Volume, by material and method

### RbCu2(CN)3·H2O (P21/c)
| source | value | notes |
|---|---|---|
| r2SCAN+rVV10 | 14.61 Å³/atom | calculated |
| measured | 15.65 Å³/atom | diffraction |

### RbGaH2 (Pnma)
| source | value | notes |
|---|---|---|
| r²SCAN | 19.88 Å³/atom | calculated |
| HSE06 | 20.5 Å³/atom | calculated |
| PBE | 20.67 Å³/atom | calculated |
| measured | 19.94 Å³/atom | 298 K, diffraction |

### TmNi4In (F-43m)
| source | value | notes |
|---|---|---|
| r²SCAN | 13.89 Å³/atom | calculated |
| PBE | 14.4 Å³/atom | calculated |
| PBEsol | 13.7 Å³/atom | calculated |
| measured | 14.25 Å³/atom | diffraction |

### Y5C2I9 (P21/c)
| source | value | notes |
|---|---|---|
| r2SCAN+rVV10 | 33.71 Å³/atom | calculated |
| measured | 33.67 Å³/atom | diffraction |